Simulation summary

rev-vdW-DF2 predicts that Se5Sn4Sr (space group Immm, No. 71) (-3% uniaxial strain along [010], other dimensions held) (remark: doubtful: the gap is so narrow that the bands may be crossed or inverted) has a theoretical minimum vertical band gap of 0.150 eV. PET-MAD-S 1.6 (machine-learned potential) gives MgO2Zn (space group P-6m2, No. 187) a V/N of 11 Å3/atom. HSE06 predicts that As3B2K6P (space group P1, No. 1) has a theoretical energy gap of 2.1 eV. r²SCAN gives AlSiSr (space group Cmcm, No. 63) a V/N of 23 Å3/atom. r²SCAN predicts that Br5PRb2 (space group I4mm, No. 107) has a hole eff. mass (directional harmonic avg.) of 2.154 m₀. HSE06 predicts that cubic AsB (+0.8% uniaxial strain along [110]) has a V/N of 14 Å3/atom. When unstrained AsB (F-43m) is measured, the volume is 13.63 Å³/atom (diffraction). r²SCAN gives N10Nb5Ta (space group Cm, No. 8) a static dielectric constant ε_0 of 60. GGA-PBEsol gives Sr2AlAsO6 (space group Fm-3m) (+2% uniaxial strain along [111]) (remark: doubtful) a mean electronic dielectric constant ε_∞ of 4.241, a polarization-averaged long-wavelength refractive index of 2.059 and a n_e − n_o of 0.003. r²SCAN predicts that ScInGa2N4 (space group P3m1) (at 3 GPa) has a cell length a of 3.337 Å, a length of lattice vector c of 10.80 Å, a calculated density of 5.666 g/cc, a mean NN distance of 1.994 Å, a shortest Ga nearest-neighbour distance of 1.929 Å and a longest center-to-vertex distance in the Ga coordination polyhedron of 2.013 Å. MEAM (force field) predicts that L12 MnNi3 (space group Pm-3m) (+1.6% biaxial strain in the (001) plane, other dimensions held) (remark: without LO-TO splitting) has a highest Γ-point phonon frequency of 300 cm⁻¹. GGA-PBEsol gives Cd4PbS3Se2 (space group C2/m, No. 12) a V/N of 22 Å3/atom. HLE17 predicts that BiMg4N6Sb (space group Cm, No. 8) has an average electron effective mass of 0.28 m₀. r2SCAN-L predicts that Pt2Mo-type MoNi2 (space group Immm) has a V/N of 12 Å3/atom. r²SCAN gives PtSi2Sr (space group R-3m, No. 166) a ρλ figure of merit for basal-plane transport of 15.07 10⁻¹⁶ Ω m² and an out-of-plane (c-axis) ρλ product of 34.89 10⁻¹⁶ Ω m². r²SCAN gives Br3CsSn (space group I4/mcm, No. 140) a heat of formation of -1.5 eV atom⁻¹. r2SCAN+rVV10 gives Hf2S3Te3V (space group P3m1, No. 156) an electronic density of states near the Fermi level (within about 0.2 eV) of 0.396 states/eV per atom, a spin polarisation near the Fermi level of 54.71 % and a maximum spin magnetic moment on a single atom of 1.608 Bohr magnetons.